DFT results

ZnCuNiY in R3m, #160, +2% uniaxial strain along [11-20] by DFT (PBEsol) => calculated band gap 0.0 eV
AgLiTl2Br2Cl2 in Pmm2, #25, on the lattice of Cs2LiAgBr2Cl2 by DFT (PBEsol) => calculated lowest direct bandgap 2.620 eV
wurtzite magnesium telluride, -1.5% uniaxial strain along [11-20] by HSE06 hybrid DFT => lattice constant a 4.578 Å, lattice parameter c 7.466 Å, mass per unit volume 3.764 g cm⁻³, mean distance to the closest neighbouring atom 2.787 Å, shortest Te–neighbor distance in the first coordination shell 2.787 Å, distance from Te to its farthest first-shell neighbor 2.800 Å; vs measured: unstrained MgTe (hexagonal, P63mc): density 3.86 g/cm³; unstrained MgTe (wurtzite, P63mc): a = 4.54, c = 7.39 Å (298 K)
AuAgCs2Se2 in P-6m2, #187, on the lattice of Cs2AgAuTe2 by DFT (PBEsol) => mean distance to the closest neighbouring atom 3.116 Å, average of the 3 shortest interatomic distances from the Se site 2.730 Å
TaCsAs2O8 in C2/m, #12 by DFT (PBEsol) => atomic volume 18 Å³/atom
GaIrLaSi in Cmcm, #63 by r2SCAN meta-GGA => Debye temperature ΘD from the average sound velocity 247.9 K
RhNiCs2S4 in P2/c, #13, -2% uniaxial strain along [010] by DFT (PBEsol) => magnetic moment 0.1 μ_B/atom
BiAu3Se4 in I-42m, #121 by r2SCAN meta-GGA => mass per unit volume 8.371 g cm⁻³, mean distance to the closest neighbouring atom 2.594 Å, lattice constant a 6.076 Å, lattice parameter c 11.99 Å, average of the 4 shortest interatomic distances from the Au site 2.567 Å
anti-Ruddlesden–Popper Ca4As2O in I4/mmm, #139, -0.75% biaxial strain in the (100) plane by DFT (PBEsol) => electron effective mass m* 0.25 m_0
Ir2MnTa in P4/mmm, #123, spins up-up-down by r2SCAN+SOC => maximum spin magnetic moment on a single atom 3.079 Bohr magnetons, max. abs. orbital moment on a single atom 0.040 Bohr magnetons
C6H4N2O4 in P21/c, #14, at 1.5 GPa by r2SCAN+D3(BJ) => atomic volume 9 Å³/atom; vs measured: C6H4N2O4 (P21/c) at ambient pressure: volume 10.37 Å³/atom (90 K, diffraction)
strontium indate (SrIn2O4) in Ama2, #40, +0.75% biaxial strain in the (001) plane by PET-OMAD-S+D3(BJ) (machine-learned potential) => E_strain 0.669 meV/atom, direction-averaged in-plane stress σip (positive for tension) 0.823 GPa
Ta4Pd3Au in Pm by HSE06 hybrid DFT => near-Fermi-level density of states (DOS, window half-width ≈ 0.2 eV) 0.532 states/eV per atom
Sn2ZnFeO6 in R3, #146 by AM05 (remark: doubtful: it includes the strain energy of another functional's geometry) => E_form -1.4 eV atom⁻¹
BiCu2Ba2Sb in P-4m2, #115 by DFT (PBEsol) => calculated band gap 0.0 eV
NiCuAg2Co2 in C2/m, #12 by r2SCAN meta-GGA => magnetic moment 0.7 μ_B/atom
NiTiGe in P-6m2, #187 by DFT-LDA => atomic volume 13 Å³/atom
Ti2Cu2GeSiSb2 in P-4m2, on the lattice of Zr2Cu2GeSiSb2 by PBEsol+DMFT => max. long-lived d moment (PM state) 0.086 Bohr magnetons, largest equal-time local magnetic moment of any d shell 1.641 Bohr magnetons, QP mass enhancement 1.112
Zr5SSe9 in P3m1 by HISS => calculated lowest direct bandgap 2.060 eV
CsGeSbI6 in P-31m, #162 by r2SCAN meta-GGA => E_form -0.8 eV atom⁻¹
ordered In0.5Ga0.5Se in P4/mmm, #123 by revTPSS => near-Fermi-level density of states (DOS, window half-width ≈ 0.2 eV) 0.395 states/eV per atom, average vF 7.984 10⁵ m/s
Y4In3BN8 in P3m1, #156, at 2.5 GPa by HSE06 hybrid DFT => calculated band gap 1.1 eV
Cu7MgS5Se3 in P3m1, #156, +1.5% biaxial strain in the (0001) plane, other dimensions held by DFT (PBEsol) => near-Fermi-level density of states (DOS, window half-width ≈ 0.4 eV) 0.770 states/eV per atom, E_strain 4.123 meV/atom, direction-averaged in-plane stress σip (positive for tension) 2.460 GPa
GeHfO3 in P4mm, #99 by HSE06 hybrid DFT => mass per unit volume 7.325 g cm⁻³, lattice parameter c 4.210 Å
SnAsSe in Pnna by r2SCAN+rVV10 => E_form -0.2 eV atom⁻¹
AlGa4N2As3 in R3m, #160 by r2SCAN meta-GGA => lattice constant a 3.672 Å, lattice parameter c 45.53 Å, mass per unit volume 5.235 g cm⁻³, mean distance to the closest neighbouring atom 2.171 Å, shortest N–neighbor distance in the first coordination shell 1.950 Å, distance from N to its farthest first-shell neighbor 2.183 Å
ordered Sn0.75Ge0.25O2 in Pmmm, #47 by DFT (PBEsol) => atomic volume 12 Å³/atom
C13H10N4O5 in C2, #5 by HSE06+D3 => calculated lowest direct bandgap 3.058 eV
In2Ni3Se2 in R-3m, #166, -1% biaxial strain in the (0001) plane by r2SCAN meta-GGA => ε⊥ (normal to the (0001) plane) 0.817 %
Al6Zn6ScY2 in Fmmm, #69, -1.2% uniaxial strain along [001] by HISS => calculated band gap 0.0 eV
Y3Sb2Te in P-3m1, #164 by TPSS => near-Fermi-level density of states (DOS, window half-width ≈ 0.2 eV) 0.299 states/eV per atom
HgPbSeTe in Pmm2, #25 by DFT (PBEsol) (remark: without LO-TO splitting) => highest optical phonon frequency at Γ 136 cm-1